First-principles data

[PBEsol] rock-salt strontium telluride(110) surface, 9.4 Å film: EA = 2.61 eV; vs measured: SrTe (Fm-3m): electron affinity = 2.4 eV (temperature dependence of conductivity and thermionic emission)
[LDA] GaInPSb(11-20) surface (space group R3m), 4.2 Å film: EA = 3.97 eV